beta-SnF2 [P212121], +1% uniaxial strain along [100]
functional: rev-vdW-DF2
unit-cell parameter a: 4.718 Å
lattice parameter b: 5.356 Å
lattice constant c: 8.239 Å
theoretical density: 4.999 g/cm3
average distance from each atom to its closest neighbor: 2.146 Å
minimum distance from Sn to its nearest neighbors: 2.141 Å
experimental value: SnF2 (P212121): a = 4.989, b = 5.139, c = 8.478 Å (powder, diffraction, on the paper's own axes); unstrained SnF2 (monoclinic, C2/c): density 4.85 g/cm³

half-Heusler PtSnTi
functional: GGA-PBE
unit-cell parameter a: 6.231 Å
theoretical density: 9.931 g/cm3
average distance from each atom to its closest neighbor: 2.698 Å
experimental value: a = 6.16 Å (diffraction)

RhRu₅ [Pmm2], +3% uniaxial strain along [100]
functional: GGA-PBE
unit-cell parameter a: 2.804 Å
lattice parameter b: 12.81 Å
lattice constant c: 4.683 Å
theoretical density: 12.01 g/cm3
average distance from each atom to its closest neighbor: 2.642 Å
minimum distance from Ru to its nearest neighbors: 2.630 Å

C₃Ge₂HfSi₄ [I4̄m2], -3% uniaxial strain along [001]
functional: GGA-PBEsol
unit-cell parameter a: 3.429 Å
lattice constant c: 25.23 Å
theoretical density: 5.285 g/cm3
average distance from each atom to its closest neighbor: 2.037 Å
minimum distance from Si to its nearest neighbors: 1.918 Å
longest Si bond length in the first coordination shell: 1.971 Å